Simulation summary

formula, space group, case, theory, remark, result, observed
Cu4Mg3MoO8, No. 166, -, HSE06, -, net magnetic moment μ 0.00 Bohr magnetons per atom, -
SnRuTe, No. 14, -, r²SCAN+rVV10, -, mean atomic volume 21.6 Å³/atom, -
Y16Bi15Te17, P-42m, interstitial H, r²SCAN+rVV10, -, binding energy Eb of one inserted H atom -0.78 eV; change in cell volume induced by one extra hydrogen atom 7.1 Å³; total magnetic moment of the cell with one extra H atom relative to the pristine cell 0.00 μ_B, -
BaIn2Te2Se2, No. 62, -, r²SCAN+rVV10, -, net magnetic moment μ 0.00 Bohr magnetons per atom, -
CaCoPt5Sb, P4/mmm, -, r²SCAN, -, maximum atomic magnetic moment μ_max 1.98 μ_B; net magnetization 0.00 T; absolute spin polarisation at the Fermi level 0.00 %; ferromagnetic stabilization energy relative to the lowest competing magnetic order -13 meV per magnetic atom, -
MnRhGe, Pnma, -, r²SCAN, -, E_form -0.51 eV/atom, -
RhIr6, No. 148, -, r²SCAN, -, bulk modulus B0 366 GPa, -
spinel CoCr2O4(310), No. 227, -, r²SCAN, may be polar, γ_surf 1.96 J m⁻², -
Sr2Ge, No. 225, -, r²SCAN-L, -, mean atomic volume 37.2 Å³/atom, Sr2Ge (Pnma): volume = 33.67 Å³/atom (diffraction)
Sb2O4(SO4), P-1, -, HSE06, -, calculated energy gap 3.86 eV, -
Mg2ZnN2, No. 72, -, r²SCAN, -, mean atomic volume 13.3 Å³/atom, -
Li4Mg24Zn8Hf3O40, No. 1, -, HSE06, -, calculated band gap including spin-orbit coupling 5.23 eV, -
GeO2, No. 166, spin polarisation off, r²SCAN+rVV10, -, theoretical density 5.41 g/cc; cohesive energy Ec 4.97 eV/atom, "GeO2 (phase not stated): density = 4.2 g/cm³; GeO2 (rutile, P42/mnm): cohesive energy = 340.9 kcal/mol"
Ti2CdN, P63/mmc, -, r²SCAN, -, theoretical density 6.47 g/cc; energy above the convex hull of competing phases -16 meV/atom; cohesive energy Ec 4.92 eV/atom; electronic density of states at the Fermi level N(EF) 0.48 per eV per atom, -
LiHoTe2, No. 141, -, r²SCAN, 4f moments left out, net magnetic moment μ 0.00 Bohr magnetons per atom, -
Sc2PbC MAX phase(10-12), -, -, r²SCAN, -, γ_surf 1.32 J m⁻², -
Cs3TaO4, No. 62, -, r²SCAN, -, net magnetic moment μ 0.00 Bohr magnetons per atom, -
PdSiSe3, No. 58, -, r²SCAN+rVV10, -, bulk modulus B0 42 GPa, -
K3Fe2Co10As36, No. 1, H_i defect, r²SCAN, -, binding energy Eb of one inserted H atom -1.03 eV; change in cell volume induced by one extra hydrogen atom 5.2 Å³; total magnetic moment of the cell with one extra H atom relative to the pristine cell 1.25 μ_B, -
Na6SrBr8, No. 225, Rb_Sr defect, "r²SCAN+rVV10, against HSE06's band edges", -, deepest defect level measured from the nearest band edge 1.46 eV; acceptor energy level EA measured from the top of the valence band 1.46 eV; classical barrier for nonradiative carrier capture 0.95 eV; E_peak of the acceptor emission 2.45 eV, -
Rh2Mo3O12(100), No. 15, on: cation, r²SCAN+U, -, H2O adsorption energy at a metal or metalloid cation site -1.53 eV; NH3 adsorption energy at a metal or metalloid cation site -2.28 eV; ΔΔE_ads(H2O − NH3) at a metal/metalloid ion site 0.75 eV, -
ZrBr3, No. 193, -, r²SCAN+rVV10, -, theoretical density 4.49 g/cc; energy above the convex hull of competing phases -25 meV/atom, density = 4.52 g/cm³ (hexagonal)
Sc3V7C8, No. 87, -, r²SCAN, -, E_form -0.65 eV/atom, -
YNi3Zn9(11-1), No. 12, spin polarisation off, r²SCAN, -, γ_surf 1.42 J m⁻², -